Simulation summary

Q: What does hybrid DFT (HSE06) give for TaRh [#51]?
A: The DOS near E_F (about ±0.2 eV) is 0.607 states/eV per atom and the avg. Fermi velocity v_F is 5.385 10⁵ m/s.

Task: estimate the DFT (PBEsol) result for SrMnCoP2 [#119] (fixed SrMnIrP2 cell).
Answer: DOS near E_F (about ±0.2 eV) 0.482 states/eV per atom

Q: What does PBEsol+SOC give for MnOsAl [#129]?
A: The DOS near E_F (about ±0.2 eV) is 0.895 states/eV per atom.

Task: estimate the vdW-DF result for Au3In [#221].
Answer: DOS near E_F (about ±0.2 eV) 0.350 states/eV per atom and avg. Fermi velocity v_F 11.08 10⁵ m/s

Q: What does r²SCAN+SOC give for SrPtCuZn [#160]?
A: The DOS near E_F (about ±0.2 eV) is 0.368 states/eV per atom and the avg. Fermi velocity v_F is 6.256 10⁵ m/s.

Task: estimate the revTPSS result for BaFe2C2 [#139] ((001) biaxial strain, ε = +1.5%).
Answer: DOS near E_F (about ±0.2 eV) 0.576 states/eV per atom

Task: estimate the rMS-RPBEl result for 1T-TiSe2 [#164] ([1-100]–[0001] shear strain: +1.5%).
Answer: DOS near E_F (about ±0.2 eV) 0.243 states/eV per atom and avg. Fermi velocity v_F 3.399 10⁵ m/s

Task: estimate the r²SCAN+D3(BJ) result for In3Te4 [#166] (+1% biaxial strain in (0001), no Poisson relaxation).
Answer: DOS near E_F (about ±0.2 eV) 0.204 states/eV per atom, strain energy 1.977 meV/atom and mean in-plane stress σ_∥ (positive = tensile) 0.956 GPa

Q: What does DFT (LDA) give for Sc2Mn2Ni3Ru [#69]?
A: The DOS near E_F (about ±0.2 eV) is 0.659 states/eV per atom, the spin polarisation in the vicinity of the Fermi level is -9.64 % and the largest on-site spin moment is 3.324 μB.

Task: estimate the N12 result for BaLa2Zn3 [#123].
Answer: DOS near E_F (about ±0.2 eV) 0.939 states/eV per atom

Task: estimate the DFT (r2SCAN) result for Zr2MoAu [#123].
Answer: DOS near E_F (about ±0.2 eV) 0.751 states/eV per atom and avg. Fermi velocity v_F 4.119 10⁵ m/s

Q: What does SCAN+rVV10 give for MoPt2-type WPt2?
A: The DOS near E_F (about ±0.2 eV) is 0.492 states/eV per atom and the avg. Fermi velocity v_F is 6.346 10⁵ m/s.

Task: estimate the DFT (LDA) result for LaPdGaZn [#160].
Answer: DOS near E_F (about ±0.2 eV) 0.844 states/eV per atom and avg. Fermi velocity v_F 3.959 10⁵ m/s

Task: estimate the DFT (LDA) result for Sc2PdAg [#225].
Answer: DOS near E_F (about ±0.2 eV) 0.831 states/eV per atom and avg. Fermi velocity v_F 4.600 10⁵ m/s

Q: What does DFT (PBEsol) give for YNiCdSi2 [I-4m2] (on the lattice of YNiZnSi2)?
A: The DOS near E_F (about ±0.2 eV) is 0.222 states/eV per atom.

Q: What does r²SCAN+SOC give for LaIr2In2 [I4/mmm]?
A: The DOS near E_F (about ±0.2 eV) is 0.516 states/eV per atom.

Q: What does LAK give for Nb3Sn [#223] (fixed Mo3Sn cell)?
A: The DOS near E_F (about ±0.2 eV) is 1.305 states/eV per atom.

Task: estimate the DFT (r2SCAN) result for TaNb2Au6 [#166] (under 8 GPa pressure).
Answer: DOS near E_F (about ±0.2 eV) 0.263 states/eV per atom

Task: estimate the WC result for Cu5InGe [P4/mmm].
Answer: DOS near E_F (about ±0.2 eV) 0.342 states/eV per atom

Task: estimate the DFT (PBEsol) result for Ta4WMo [#123].
Answer: DOS near E_F (about ±0.2 eV) 0.944 states/eV per atom, polycrystalline shear modulus in the Voigt-Reuss-Hill approximation 60.23 GPa, modulus of elasticity (Hill average) 166.3 GPa, stiffness matrix element C11 354.2 GPa, stiffness matrix element C12 170.9 GPa and stiffness matrix element C13 176.8 GPa

Q: What does rev-vdW-DF2 give for ZrNbV4 [#216] (fixed TaNbV4 cell)?
A: The DOS near E_F (about ±0.2 eV) is 1.536 states/eV per atom.

Task: estimate the HSEsol result for Os2N [#194].
Answer: DOS near E_F (about ±0.2 eV) 0.555 states/eV per atom

Q: What does r²SCAN+SOC give for Ba2Au4ZnGaIn2 [#21]?
A: The DOS near E_F (about ±0.2 eV) is 0.525 states/eV per atom.

Q: What does hybrid DFT (HSE06) give for PdAl6Ge2 [#189]?
A: The DOS near E_F (about ±0.2 eV) is 0.254 states/eV per atom.

Q: What does DFT (PBEsol) give for AuBrCl [#11]?
A: The DOS near E_F (about ±0.2 eV) is 0.749 states/eV per atom.

Task: estimate the HISS+SOC result for As5P3 [P3m1] (+2% uniaxial strain along [11-20]).
Answer: DOS near E_F (about ±0.2 eV) 0.053 states/eV per atom

Q: What does WC give for L12 YAl3 [#221]?
A: The DOS near E_F (about ±0.2 eV) is 0.316 states/eV per atom and the avg. Fermi velocity v_F is 7.880 10⁵ m/s.

Task: estimate the DFT (LDA) result for Cu3Au-type PtNi3 ((110) biaxial strain, ε = -2%).
Answer: DOS near E_F (about ±0.2 eV) 1.795 states/eV per atom, avg. Fermi velocity v_F 2.347 10⁵ m/s, spin polarisation in the vicinity of the Fermi level -39.65 % and largest on-site spin moment 0.488 μB

Task: estimate the optB88-vdW result for Sc6RhP2 [#189].
Answer: DOS near E_F (about ±0.2 eV) 1.387 states/eV per atom

Q: What does OFR2 give for Li2Hg2PSb [#160] (uniaxial strain ∥ [1-100]: -0.5%)?
A: The DOS near E_F (about ±0.2 eV) is 0.081 states/eV per atom.

Task: estimate the SOGGA result for ZnAu2Al [#194] (fixed MgAu2Al cell).
Answer: DOS near E_F (about ±0.2 eV) 0.204 states/eV per atom

Measurements on Fe3Sn (P63/mmc) find an ordered moment of 2.2 μB (for Fe, saturation magnetisation).
Task: estimate the r²SCAN+SOC result for D019 Fe3Sn [P63/mmc].
Answer: DOS near E_F (about ±0.2 eV) 0.531 states/eV per atom, largest on-site spin moment 2.751 μB and largest orbital moment magnitude on any atom 0.059 μB